Computed values

Within HLE16, Ca2AuN (R-3m) is found to have a hole mass (harmonic mean over directions) of 1.607 m_e. YZrAs2 (R-3m) was studied in optB88-vdW (remark: without LO-TO splitting), where its top optical phonon equals 228 cm⁻¹. Within r2SCAN, TaV2C2 (R-3m) is found to have a density of 9.207 g/cm³, a mean distance to the nearest neighbour of 2.061 Å, a lattice constant a of 3.020 Å, a lattice constant c of 21.02 Å and a mean distance from the Ta site to its 6 nearest neighbours of 2.217 Å. Ti4Ni4In2SbP (I-4) was studied in PBEsol (remark: without LO-TO splitting), where its top optical phonon equals 318 cm⁻¹. Within rVV10, N2IBrCl2 (P-1) is found to have a hole mass (harmonic mean over directions) of 1.289 m_e, a shear modulus (Hill average) of 4.43 GPa, a Young's modulus (Hill average) of 11.37 GPa, an energy of mixing from NBrCl and NICl in the P-1 structure of 0.843 meV/atom and a Poisson's ratio (Hill average) of 0.284. Within PBEsol, SiSn (Iba2) is found to have a lowest optical phonon at the zone centre (negative if imaginary) of 60.70 cm⁻¹. Within r2SCAN, TaFe2Ni (P4/mmm) (at 2.5 GPa) (remark: without LO-TO splitting) is found to have a top optical phonon of 288 cm⁻¹. Within PET-OMAD-S (machine-learned potential), tantalum monocarbide (TaC) (Cmcm) (lattice fixed to that of TaB) (remark: without LO-TO splitting) is found to have a top optical phonon of 567 cm⁻¹. Ga2B2AsPSb2 (C2) was studied in MS-PBEl, where its mean electron mass equals 0.28 electron masses. TaNi2Al (Fm-3m) ((001)-plane biaxial strain: +1%) was studied in WC, where its lowest optical phonon at the zone centre (negative if imaginary) equals 115.0 cm⁻¹. Ga3AlNAs3 (Pmm2) was studied in MS-PBEl (remark: doubtful: it includes the strain energy of another functional's geometry), where its energy of formation equals -0.19 eV per atom. Within HSE06, Ni3S2 (R32) is found to have a lowest optical phonon at the zone centre (negative if imaginary) of 186.3 cm⁻¹. MnPd2Pb (Fm-3m) (+2.4% biaxial strain in the (001) plane, other dimensions held) was studied in HSE06, where its density of states within about 0.2 eV of the Fermi level equals 0.364 states/eV per atom, its spin polarisation near the Fermi level equals 0.62 %, its largest spin moment on one atom equals 4.633 μB, its energy relative to the unstrained cell equals 12.93 meV/atom and its mean in-plane stress, positive in tension equals 4.479 GPa. MnPt5 (Cmmm) was studied in r2SCAN, where its energy of formation equals -0.36 eV per atom. Within HSE06+D3, H2P2ZrO6 (P-3) (remark: doubtful) is found to have a volume of 12.9 Å³ per atom. Experiment gives H2P2ZrO6 (P-3m1) a volume of 12.89 Å³/atom (diffraction). Within PBEsol, lithium fluorosilicate (Li2SiF6) (P-31m) is found to have a volume of 9.2 Å³ per atom. Within PBEsol, CuSc3P2Te2 (P-4m2) is found to have a volume of 24.8 Å³ per atom. Within HSE06, BaAuMg2Si (I4mm) is found to have an energy of formation of -0.50 eV per atom. tungsten sulfide tetrachloride (WSCl4) (P-1) (P = 0.5 GPa) was studied in r²SCAN+D3(BJ) (remark: without LO-TO splitting), where its top optical phonon equals 573 cm⁻¹. K3RbSeTe (R3m) was studied in LDA, where its mean electron mass equals 0.28 electron masses. Within r2SCAN, W2Ru3Pt3 (P-6m2) is found to have a resistivity at 300 K of 25.7 μΩ cm. ruthenium monoaluminide (RuAl) (Pmmn) was studied in PBEsol, where its density of states within about 0.2 eV of the Fermi level equals 1.038 states/eV per atom, its mean Fermi velocity equals 3.233 10⁵ m/s, its Drude plasma energy (mean over directions) equals 5.444 eV and its resistivity times mean free path, ρλ (mean over directions) equals 7.213 10⁻¹⁶ Ω m². Within TASK, LiIrO2 (P-3m1) (remark: doubtful) is found to have a hole mass (harmonic mean over directions) of 1.872 m_e. BeZnSe2 (P-4m2) (uniaxial strain ∥ [001]: +1%) was studied in PBEsol, where its volume equals 19.6 Å³ per atom. sulphur (S) (P3221) ([1-100], [11-20] shear strain component = +1.2%) was studied in PET-OMat-S+D3(BJ) (machine-learned potential) (remark: without LO-TO splitting), where its top optical phonon equals 494 cm⁻¹. In experiments on unstrained S (Fddd), the highest zone-centre phonon is 476.8 cm⁻¹ (vibrational spectroscopy below 20 K). In2SbGaAlAs5 (Cm) (+3% uniaxial strain along [001]) was studied in SevenNet-0 (machine-learned potential), where its lowest optical phonon at the zone centre (negative if imaginary) equals 32.10 cm⁻¹. Within r2SCAN, CdZn3S4 (P-4m2) (on the lattice of CdZn3Se4) is found to have a lowest optical phonon at the zone centre (negative if imaginary) of 58.54 cm⁻¹. Within optPBE-vdW, germanium(II) oxide (GeO) (Imm2) (P = 4 GPa) (remark: without LO-TO splitting) is found to have a top optical phonon of 535 cm⁻¹. Within HSE06, half-Heusler MgAuSn (F-43m) (remark: without LO-TO splitting) is found to have a top optical phonon of 207 cm⁻¹. Within HSE06+BSE, zircon-type lutetium vanadate (remark: doubtful) is found to have a binding energy of the lowest direct exciton of 1.289 eV, an energy of the lowest bright exciton of 3.751 eV and a refractive index at 589 nm with excitons of 2.157. Within r2SCAN, LaCuSb (P63mc) (lattice fixed to that of LaPtSb) is found to have a resistivity times mean free path, ρλ (along c) of 15.02 10⁻¹⁶ Ω m². Zr3Pd (Pm-3n) was studied in PBEsol, where its bulk modulus equals 125 GPa.